Calculated properties

Q: What does r2SCAN+D3(BJ) give for W3MoS4Te4 (Pm, No. 6) ([010] axis strained uniaxially by +3%)?
A: The electronic density of states near the Fermi level (within about 0.4 eV) is 0.266 states/eV per atom, the total energy per atom referenced to zero strain is 7.886 meV per atom and the uniaxial stress σ (positive in tension) is 3.735 GPa.

Task: estimate the DFT-PBE result for ScZn2SbO6 (Fm-3m, No. 225).
Answer: mass per unit volume 5.146 g/cm^3, average nearest-neighbor distance ⟨dNN⟩ 2.137 Å, cell length a 7.979 Å and average Zn-site bond length (12 nearest neighbors) 2.821 Å

Task: estimate the PET-MAD-S 1.6+D3(BJ) (machine-learned potential) result for gamma-InSe (R3m) (+1% biaxial strain in the (0001) plane).
Answer: lowest ω_opt(Γ) (< 0 if imaginary) 36.48 cm^-1

Q: What does DFT-PBE give for NiAgIn4 (I422, No. 97) (-0.5% biaxial strain parallel to (001))?
A: The electronic density of states near the Fermi level (within about 0.2 eV) is 0.499 states/eV per atom, the total energy per atom referenced to zero strain is 0.376 meV per atom and the mean biaxial stress (tension positive) is -0.449 GPa.

Task: estimate the DFT-PBEsol result for Ba3ZrNb2O9 (P-3m1, No. 164).
Answer: formation enthalpy -3.09 eV atom⁻¹

Task: estimate the DFT-PBE result for hexagonal close-packed palladium.
Answer: mass per unit volume 11.49 g/cm^3, average nearest-neighbor distance ⟨dNN⟩ 2.770 Å, cell length a 2.770 Å, c lattice constant 4.630 Å and average Pd-site bond length (12 nearest neighbors) 2.792 Å
When Pd (Fm-3m) is measured, the density is 12 g/cm³ (near STP).

Task: estimate the DFT-PBEsol result for SnPb5 (I-4m2) (at 1 GPa).
Answer: electronic density of states near the Fermi level (within about 0.2 eV) 0.235 states/eV per atom

Q: What does DFT-PBEsol give for NbTi2TaSi4 (Pmmm, No. 47) (at p = 16 GPa)?
A: The electronic density of states near the Fermi level (within about 0.2 eV) is 0.495 states/eV per atom.

Q: What does optB88-vdW give for Pb2ZrSnO6 (I4/m, No. 87)?
A: The mh* (harmonic average over directions) is 0.866 m_0.

Task: estimate the PBE+D4 result for In3Ga2PSb4 (R3m, No. 160) (remark: doubtful: it includes the strain energy of another functional's geometry).
Answer: formation enthalpy -0.07 eV atom⁻¹

Task: estimate the DFT-HSE06 result for yttrium scandate (R3c, No. 161).
Answer: calculated Eg (direct) 6.316 eV

Task: estimate the PBE+D3(BJ) result for PbZnI4 (P3m1) (-1.2% biaxial strain in the (0001) plane).
Answer: electron effective mass 0.44 m_0

Q: What does HSE06@PBE give for In4Te2SeS (Cm, No. 8)?
A: The calculated Eg (direct) is 0.818 eV.

Q: What does PET-OMat-S (machine-learned potential) give for CsCl-type GdMg?
A: The volume per atom is 28.2 A^3/atom.
When it is measured, the volume is 27.96 Å³/atom (diffraction).

Q: What does LAK give for MgSnO2 (Imma, No. 74) (remark: doubtful)?
A: The mh* (harmonic average over directions) is 0.491 m_0.

Q: What does rigid-ion Morse (force field) give for Ba2SnTiO6 (P4/mmm, No. 123) (at p = 8 GPa)?
A: The volume per atom is 12.8 A^3/atom.

Q: What does PET-MAD-S 1.6+D3(BJ) (machine-learned potential) give for rhombohedral aluminum carbide (+4.5% biaxial (0001) strain at constant perpendicular cell length) (remark: without LO-TO splitting)?
A: The highest phonon wavenumber at q = 0 (without LO–TO splitting) is 864 cm^-1.
Measurements on Al4C3 (R-3m) find a highest zone-centre phonon of 864 cm⁻¹ (the highest of six Raman-active modes, at room temperature, by Raman spectroscopy, on a powder).

Task: estimate the HSE06@PBE result for orthorhombic perovskite sodium zinc fluoride.
Answer: calculated Eg (direct) 6.376 eV

Q: What does DFT (LDA) give for CoAg (P3m1, No. 156) (FM ordering)?
A: The volume per atom is 13.4 A^3/atom.

Q: What does DFT-PBEsol give for NaCl-type aluminum arsenide?
A: The volume per atom is 18.1 A^3/atom.
Measurements on AlAs (F-43m) find a volume of 22.67 Å³/atom (diffraction).

Q: What does DFT-PBEsol give for Ge2SiN4 (Pm, No. 6) ([001]–[010] shear strain: +1.2%)?
A: The electron effective mass is 0.33 m_0.

Task: estimate the DFT-PBEsol result for Pb3ZrTi2O9 (Pm, No. 6).
Answer: d_min(Zr–first shell) 1.964 Å and maximum first-shell Zr–neighbour separation r_max 2.109 Å

Q: What does DFT-PBE give for InGaAlP3 (Imm2, No. 44) (+1% biaxial strain parallel to (001))?
A: The calculated bandgap energy is 1.31 eV.

Task: estimate the PBE+U result for Gd2RuAl (P63cm, No. 185).
Answer: cell length a 7.846 Å and c lattice constant 10.26 Å

Task: estimate the PET-MAD-S 1.6 (machine-learned potential) result for Nb5CN4 (R-3m, No. 166).
Answer: formation enthalpy -1.06 eV atom⁻¹

Task: estimate the GW (G₀W₀@PBE) result for cesium dichloroiodide (R-3m, No. 166) ([0001]–[1-100] shear strain: +3%).
Answer: calculated bandgap energy 4.42 eV

Task: estimate the DFT (LDA) result for cubic perovskite PbSnO3 (Pm-3m) (started as Pmmm) (remark: doubtful: it includes the strain energy of another functional's geometry).
Answer: structural energy difference relative to the Pm-3m form 0.03 meV per atom

Task: estimate the DFT-PBE result for a sheet of TaNb2S6 (on the lattice of TaNb2Se6).
Answer: electronic density of states near the Fermi level (within about 0.2 eV) 0.572 states/eV per atom

Task: estimate the GW (G₀W₀@LDA) result for CdI2-type hafnium diselenide (+1.5% biaxial (0001) strain at constant perpendicular cell length).
Answer: calculated bandgap energy 0.87 eV
In experiments on HfSe2 (P-3m1), the band gap is 1.13 eV (n-type).

Q: What does MACE-MPA-0 (machine-learned potential) give for HfTiV2O8 (Cmm2, No. 35) ([100] axis strained uniaxially by +1.2%)?
A: The volume per atom is 11.2 A^3/atom.

Q: What does DFT-PBE give for Ca2TaTiO6 (Fm-3m, No. 225) (remark: doubtful: it includes the strain energy of another functional's geometry)?
A: The formation enthalpy is -2.94 eV atom⁻¹.

Q: What does DFT-r2SCAN give for carbon (Cmcm, No. 63)?
A: The mass per unit volume is 3.255 g/cm^3, the average nearest-neighbor distance ⟨dNN⟩ is 1.524 Å, the cell length a is 2.507 Å, the b lattice parameter is 7.034 Å, the c lattice constant is 8.340 Å and the minimum pair distance r_min around C sites is 1.517 Å.
When C (lonsdaleite (hexagonal diamond), P63/mmc) is measured, the density is 3.51 g/cm³ (calculated density).